Sc2TiO5 [Cmc21] | a learned potential, at 300 K with vibrations, on a structure that the potential relaxed and DFT didn't | vibrationally corrected equilibrium volume at 300 K (machine learning interatomic potential) 12.49 Å^3/atom
Ga2 La1 Mg3 [C2/m] | a learned potential, at 300 K with vibrations, on a structure that the potential relaxed and DFT didn't | vibrationally corrected equilibrium volume at 300 K (machine learning interatomic potential) 23.13 Å^3/atom
CrGeO4 [I41md] | a learned potential, at 300 K with vibrations, on a structure that the potential relaxed and DFT didn't | vibrationally corrected equilibrium volume at 300 K (machine learning interatomic potential) 9.33 Å^3/atom
Ba2MgWO6 [Fm-3m] | a learned potential, at 300 K with vibrations, on a structure that the potential relaxed and DFT didn't | vibrationally corrected equilibrium volume at 300 K (machine learning interatomic potential) 13.29 Å^3/atom; vs experiment: volume = 13.35 Å³/atom (diffraction)